Simulation summary

| Formula | Space group | System | Method | Remark | Result | measured |
|---|---|---|---|---|---|---|
| monoclinic Cd8Se3Te5 | Pm | -2.4% strain applied along the [010] axis | DFT (r2SCAN) | - | volume per atom 33 Å3/atom | - |
| trigonal Pt5SSe5Te4 | P3m1 | - | optB86b-vdW | - | calculated band gap Eg 0.0 eV | - |
| NbAl | P-6m2 | - | PET-OMat-S (machine-learned potential) | - | volume per atom 17 Å3/atom | - |
| orthorhombic Ba2MgFe4Si4 | Cmcm | - | DFT-PBE | - | a 10.44 Å; b 6.979 Å; c-axis lattice parameter 11.20 Å | - |
| rhombohedral YAlO3 (yttrium monoaluminate) | R-3c | - | LDA (VWN) | - | calculated minimum direct band gap 5.012 eV | - |
| Ga2SeS | - | nanosheet, biaxially strained in plane by -0.5% | RPBE | doubtful | CBM depth below vacuum 3.9 eV | - |
| trigonal Pb2SnS3 | P-3m1 | - | DFT-PBEsol | - | volume per atom 25 Å3/atom | - |
| rhombohedral Ge3Si7 | R3m | - | GFN1-xTB (tight binding) | doubtful: the gap is so narrow that the bands may be inverted | average electron effective mass 0.31 m_0 | - |
| orthorhombic BiVSe4 | Cmcm | - | DFT-PBEsol | - | volume per atom 28 Å3/atom | - |
| dhcp aluminium | - | +2% isotropic strain within the (0001) plane | DFT-PBE | - | volume per atom 17 Å3/atom | unstrained Al (Fm-3m): volume = 16.60 Å³/atom (diffraction) |
| monoclinic LaY2LuO6 | Cm | - | DFT-PBEsol | doubtful: it includes the strain energy of another functional's geometry | E_form -3.5 eV per atom | - |
| cubic Na2LiAlH6 | Fm-3m | -1% strain applied along the [110] axis | DFT (r2SCAN) | doubtful | directional harmonic mean hole mass ⟨1/mh*⟩⁻¹ 0.638 m_0 | - |